DFT results

Compound, Symmetry, System, Method, Result, lab value
AgHF2, R-3m, "(11-20) surface, 3.7 Å film", PBEsol, ionization potential 6.46 eV, -
GaAl3O6, Cm, "P incorporated on the O sublattice (site 1 of 6), 1 in every 18 substituted", PBE0@PBE, computed widest gap near the Fermi level 2.628 eV; computed gap between filled and empty levels 1.933 eV; net spin moment of the cell 1 μB; largest spin moment on one atom 0.234 μB, "GaAl3O6 (alloy, R-3c): band gap = 7.88 eV (film, XPS energy-loss onset)"
Bi2Sb2STe5, P1, "neutral Sb-on-Te antisite defect (site 1 of 5), supercell size: 30 atoms, reference: pure elements", PET-OMAD-S (machine-learned potential), formation energy 0.43 eV, -
CeO2, I4/mmm, under +1.6% of biaxial strain in the (001) plane, PBE, lattice constant a 3.925 Å; lattice constant c 5.415 Å, -